When Ag2CaSiSe4 [I222] is calculated with SevenNet-0 (machine-learned potential), the Hill shear modulus is 6.77 GPa, the E_VRH is 18.98 GPa, the Poisson's ratio (Voigt–Reuss–Hill average) is 0.402, the longitudinal wave speed cL in a polycrystal is 2.878 km/s, the shear sound speed (polycrystalline) is 1.165 km/s and the elastic Debye temperature θD is 134.4 K.
When the (100) surface of Ra2MgF6 [I4/mmm] (8.2 Å film) is calculated with HSE06 hybrid DFT, the ⟨dNN⟩ is 2.239 Å, the height difference between the highest and lowest nuclei in the film is 6.777 Å and the shortest nearest-neighbor distance is 1.899 Å.
When a Pt_Pd center in Cu4PdTa [F-43m] (1-in-4 replacement) is calculated with TM (remark: doubtful: the cell isn't fully relaxed), the substitution energy is -0.5 eV.
When an Al_Ge center (site 1 of 8) in MoNb2TaGe8 [Pm] (1-in-16 replacement) is calculated with r2SCAN meta-GGA, the substitution energy is 0.6 eV.
When a (110) slab of Ti2CoSe4 (≈10-Å-thick layer) is calculated with DFT (PBEsol), the DOS within ~0.2 eV of EF is 0.582 states/eV per atom, the spin polarization P close to the Fermi level is -21.57 % and the maximum atom-resolved spin moment is 0.813 μB.
When Co5NiPt4 [Cmmm] is calculated with HSE06 hybrid DFT, the magnetic moment per atom is 1.4 μ_B/atom.
When a Zn_Co (q = 0) center in spinel Co2ZnO4 (28-atom supercell) is calculated with DD-r2SCANH, the calculated widest gap in the density of states around EF is 1.886 eV, the calculated energy gap between occupied and unoccupied states is 0.249 eV, the total spin moment per cell is 1 μB and the maximum atom-resolved spin moment is 0.213 μB. Experimentally, Co2ZnO4 (Fd-3m) has an optical gap of 2.26 eV (film, optical transmission).
We ran DFT-LDA on a Pb_Ga center (next to 1 As and 3 Sb) in Ga2In5AsSb6 [Cm] (1-in-6 replacement) (remark: doubtful: it includes the strain energy of another functional's geometry) and found that its substitution energy is 0.7 eV.
When a V_La (q = 0) center (next to 3 Bi and 3 Te) in Bi3SnLa8Te4 [R-3m] (32-atom supercell) is calculated with r2SCAN meta-GGA, the DOS within ~0.4 eV of EF is 0.299 states/eV per atom.
When the (10-10) face of Au2NiSc3 [P-3m1] (film 8.0 angstroms in thickness) is calculated with DFT (PBEsol), the E_vac − EF is 3.5 eV.
We ran r2SCAN meta-GGA on AgAuTi4 [P4/mmm] and found that its average volume per atom is 17 Å3/atom.
We ran DFT-LDA on CoScC2 [P4/nmm] and found that its DOS within ~0.2 eV of EF is 0.181 states/eV per atom.